a learned potential, on a structure that the potential relaxed and DFT didn't run on calcium copper manganese oxide CaCuMnO4 [Pmc21] finished: V_MLIP (MLIP-relaxed geometry, not DFT-relaxed) = 10.16 Å^3/atom, E_f (MLIP energy and geometry, not DFT-relaxed) = -1.988 eV per atom, machine-learned force field energy above the hull of competing phases (MLFF-optimised geometry, not optimised by DFT) = 54 meV atom⁻¹
a learned potential, on a structure that the potential relaxed and DFT didn't run on magnesium metasilicate (MgSiO3) [R-3] finished: V_MLIP (MLIP-relaxed geometry, not DFT-relaxed) = 8.64 Å^3/atom, E_f (MLIP energy and geometry, not DFT-relaxed) = -3.129 eV per atom, machine-learned force field energy above the hull of competing phases (MLFF-optimised geometry, not optimised by DFT) = 102 meV atom⁻¹; vs experimental value: volume 8.75 Å³/atom (diffraction), formation enthalpy -1486.6 kJ/mol (ilmenite, 298.15 K)
a learned potential, on a structure that the potential relaxed and DFT didn't run on Sc7GeN5 [P4mm] finished: V_MLIP (MLIP-relaxed geometry, not DFT-relaxed) = 13.67 Å^3/atom, E_f (MLIP energy and geometry, not DFT-relaxed) = -1.640 eV per atom, machine-learned force field energy above the hull of competing phases (MLFF-optimised geometry, not optimised by DFT) = 180 meV atom⁻¹
a learned potential, on a structure that the potential relaxed and DFT didn't run on Cu2HgSnTe4 [Pnma] finished: V_MLIP (MLIP-relaxed geometry, not DFT-relaxed) = 29.45 Å^3/atom, E_f (MLIP energy and geometry, not DFT-relaxed) = -0.179 eV per atom, machine-learned force field energy above the hull of competing phases (MLFF-optimised geometry, not optimised by DFT) = 29 meV atom⁻¹
a learned potential, on a structure that the potential relaxed and DFT didn't run on ruthenium thallium arsenide Ru2TlAs2 [I4/mmm] finished: V_MLIP (MLIP-relaxed geometry, not DFT-relaxed) = 20.79 Å^3/atom, E_f (MLIP energy and geometry, not DFT-relaxed) = -0.069 eV per atom, machine-learned force field energy above the hull of competing phases (MLFF-optimised geometry, not optimised by DFT) = 217 meV atom⁻¹
a learned potential, on a structure that the potential relaxed and DFT didn't run on copper titanium oxide Cu3Ti3O8 [R-3m] finished: V_MLIP (MLIP-relaxed geometry, not DFT-relaxed) = 12.14 Å^3/atom, E_f (MLIP energy and geometry, not DFT-relaxed) = -2.161 eV per atom, machine-learned force field energy above the hull of competing phases (MLFF-optimised geometry, not optimised by DFT) = 166 meV atom⁻¹
a learned potential, on a structure that the potential relaxed and DFT didn't run on cesium ruthenium germanide CsRu4Ge3 [P4/mmm] finished: V_MLIP (MLIP-relaxed geometry, not DFT-relaxed) = 21.25 Å^3/atom, E_f (MLIP energy and geometry, not DFT-relaxed) = 0.129 eV per atom, machine-learned force field energy above the hull of competing phases (MLFF-optimised geometry, not optimised by DFT) = 380 meV atom⁻¹
a learned potential, on a structure that the potential relaxed and DFT didn't run on Ba15Cu8HgW8O48 [Pmm2] finished: V_MLIP (MLIP-relaxed geometry, not DFT-relaxed) = 13.20 Å^3/atom, E_f (MLIP energy and geometry, not DFT-relaxed) = -2.447 eV per atom, machine-learned force field energy above the hull of competing phases (MLFF-optimised geometry, not optimised by DFT) = 22 meV atom⁻¹
a learned potential, on a structure that the potential relaxed and DFT didn't run on Co8Ge15B [C2] finished: V_MLIP (MLIP-relaxed geometry, not DFT-relaxed) = 14.06 Å^3/atom, E_f (MLIP energy and geometry, not DFT-relaxed) = -0.058 eV per atom, machine-learned force field energy above the hull of competing phases (MLFF-optimised geometry, not optimised by DFT) = 103 meV atom⁻¹
a learned potential, on a structure that the potential relaxed and DFT didn't run on Hf4Ta11N24 [C2] finished: V_MLIP (MLIP-relaxed geometry, not DFT-relaxed) = 12.13 Å^3/atom, E_f (MLIP energy and geometry, not DFT-relaxed) = -1.135 eV per atom, machine-learned force field energy above the hull of competing phases (MLFF-optimised geometry, not optimised by DFT) = 96 meV atom⁻¹
a learned potential, on a structure that the potential relaxed and DFT didn't run on yttrium hafnium nitride Y4HfN5 [P63/mmc] finished: V_MLIP (MLIP-relaxed geometry, not DFT-relaxed) = 13.81 Å^3/atom, E_f (MLIP energy and geometry, not DFT-relaxed) = -1.858 eV per atom, machine-learned force field energy above the hull of competing phases (MLFF-optimised geometry, not optimised by DFT) = 95 meV atom⁻¹
a learned potential, on a structure that the potential relaxed and DFT didn't run on cesium platinum germanide CsPt4Ge3 [P4/mmm] finished: V_MLIP (MLIP-relaxed geometry, not DFT-relaxed) = 21.09 Å^3/atom, E_f (MLIP energy and geometry, not DFT-relaxed) = -0.371 eV per atom, machine-learned force field energy above the hull of competing phases (MLFF-optimised geometry, not optimised by DFT) = 23 meV atom⁻¹
a learned potential, on a structure that the potential relaxed and DFT didn't run on AlHf2SiSe2 [P-4m2] finished: V_MLIP (MLIP-relaxed geometry, not DFT-relaxed) = 18.32 Å^3/atom, E_f (MLIP energy and geometry, not DFT-relaxed) = -1.070 eV per atom, machine-learned force field energy above the hull of competing phases (MLFF-optimised geometry, not optimised by DFT) = 23 meV atom⁻¹
a learned potential, on a structure that the potential relaxed and DFT didn't run on Au2Ti4N3 [P-3m1] finished: V_MLIP (MLIP-relaxed geometry, not DFT-relaxed) = 11.87 Å^3/atom, E_f (MLIP energy and geometry, not DFT-relaxed) = -1.294 eV per atom, machine-learned force field energy above the hull of competing phases (MLFF-optimised geometry, not optimised by DFT) = 54 meV atom⁻¹
a learned potential, on a structure that the potential relaxed and DFT didn't run on hafnium germanide Hf6Ge11 [P1] finished: V_MLIP (MLIP-relaxed geometry, not DFT-relaxed) = 18.33 Å^3/atom, E_f (MLIP energy and geometry, not DFT-relaxed) = -0.486 eV per atom, machine-learned force field energy above the hull of competing phases (MLFF-optimised geometry, not optimised by DFT) = 76 meV atom⁻¹
a learned potential, on a structure that the potential relaxed and DFT didn't run on titanium thallium nitride Ti8Tl3N4 [P-3] finished: V_MLIP (MLIP-relaxed geometry, not DFT-relaxed) = 14.96 Å^3/atom, E_f (MLIP energy and geometry, not DFT-relaxed) = -0.978 eV per atom, machine-learned force field energy above the hull of competing phases (MLFF-optimised geometry, not optimised by DFT) = 124 meV atom⁻¹